First-principles data

At the GGA-PBEsol level, Ir<sub>2</sub>PtCuAl<sub>2</sub> [C2, monoclinic] shows an isotropic aggregate V<sub>P</sub> of 5.190 km s⁻¹, a transverse sound velocity v<sub>t</sub> of the polycrystalline aggregate of 2.764 km s⁻¹ and a Debye temperature from elastic wave velocities of 384.0 K.

At the PET-OMat-S (machine-learned potential) level, LiHfIrPb [F-43m, cubic] shows an isotropic aggregate V<sub>P</sub> of 3.893 km s⁻¹, a transverse sound velocity v<sub>t</sub> of the polycrystalline aggregate of 2.049 km s⁻¹ and a Debye temperature from elastic wave velocities of 262.4 K.

According to MACE-MPA-0 (machine-learned potential), TiMnRhSi [F-43m, cubic] has an isotropic aggregate V<sub>P</sub> of 6.995 km s⁻¹, a transverse sound velocity v<sub>t</sub> of the polycrystalline aggregate of 3.951 km s⁻¹ and a Debye temperature from elastic wave velocities of 559.9 K.

At the PET-OMat-S (machine-learned potential) level, NaLaAuBi [F-43m, cubic] shows an isotropic aggregate V<sub>P</sub> of 2.761 km s⁻¹, a transverse sound velocity v<sub>t</sub> of the polycrystalline aggregate of 1.381 km s⁻¹ and a Debye temperature from elastic wave velocities of 151.5 K.

At the PET-OMAD-S (machine-learned potential) level, A15 Nb<sub>3</sub>Rh shows an isotropic aggregate V<sub>P</sub> of 5.431 km s⁻¹, a transverse sound velocity v<sub>t</sub> of the polycrystalline aggregate of 2.772 km s⁻¹ and a Debye temperature from elastic wave velocities of 361.9 K.

According to GGA-PBEsol, TlIn<sub>4</sub>Br<sub>3</sub>I<sub>2</sub> [C2/m, monoclinic] has an isotropic aggregate V<sub>P</sub> of 2.066 km s⁻¹, a transverse sound velocity v<sub>t</sub> of the polycrystalline aggregate of 0.942 km s⁻¹ and a Debye temperature from elastic wave velocities of 95.43 K.

At the PET-OMAD-S (machine-learned potential) level, Ba<sub>3</sub>BiO [Pm-3m, cubic] shows an isotropic aggregate V<sub>P</sub> of 3.206 km s⁻¹, a transverse sound velocity v<sub>t</sub> of the polycrystalline aggregate of 1.859 km s⁻¹ and a Debye temperature from elastic wave velocities of 194.9 K.

In experiments on CoAl (Pm-3m), the Debye temperature is 630 K (calorimetric, adiabatic low-temperature calorimetry). At the PET-OMAD-S (machine-learned potential) level, CoAl [R-3m, rhombohedral] shows an isotropic aggregate V<sub>P</sub> of 7.237 km s⁻¹, a transverse sound velocity v<sub>t</sub> of the polycrystalline aggregate of 4.244 km s⁻¹ and a Debye temperature from elastic wave velocities of 625.3 K.